Computed values

* GeBPO5 (Pna21, orthorhombic): r²SCAN+rVV10 magnetic moment 0.00 μB per atom
* CaRu2Se5 (Cmc21, orthorhombic): DFT (r2SCAN) formation energy -0.92 eV per atom
* LiZn3Sc2S6 (R3m, rhombohedral): r²SCAN+rVV10 magnetic moment 0.00 μB per atom
* pucherite (BiVO4): DFT (r2SCAN) volume 13.3 Å³ per atom; vs measured: volume 13.44 Å³/atom (diffraction)
* Zr3O (Cmmm, orthorhombic): DFT (r2SCAN) density 6.76 g/cm³, energy above competing phases -9 meV/atom, cohesive energy 6.49 eV/atom, states at Fermi level 0.44 per eV per atom
* CdFe6In6SnO21 (P63/m, hexagonal): r²SCAN+U magnetic moment 0.00 μB per atom
* Sn3O5Te (P21, monoclinic): r²SCAN+rVV10 formation energy -1.62 eV per atom
* Ac2CuFeO6 (I4/m, tetragonal): r²SCAN+U theoretical least direct gap 0.96 eV
* BaNiTiO4 (Fmm2): r²SCAN+U largest atomic moment 1.65 μB, magnetisation 0.00 T, lead of parallel spins over the best other order -101 meV per magnetic atom
* Ca5VP4 (Pmc21): DFT (r2SCAN) largest atomic moment 1.18 μB, magnetisation 0.00 T, size of the spin polarisation at Fermi level 26 %
* BaCo2RuO5 (Cm): r²SCAN+U volume 13.1 Å³ per atom
* Bi2FeMoO7 (P41, tetragonal), (110)-oriented surface: r²SCAN+rVV10 surface energy 0.82 J/m²
* TaZn (P4/nmm, tetragonal): DFT (r2SCAN) volume 15.9 Å³ per atom
* Rb2PbSn (C2/c, monoclinic), (001)-oriented surface: r²SCAN+rVV10 surface energy 0.25 J/m²
* TiV4W3 (P-4m2, tetragonal): DFT (LDA) shear modulus 51 GPa, Young's modulus 143 GPa
* Y2Rh3AuHg2 (Pmmm), (111) surface: r²SCAN+rVV10 work function 3.94 eV